intermetallic VPt in #221 by WC -> volume 14.8 Å³ per atom; vs expt.: VPt (P4/mmm): volume 14.08 Å³/atom (diffraction)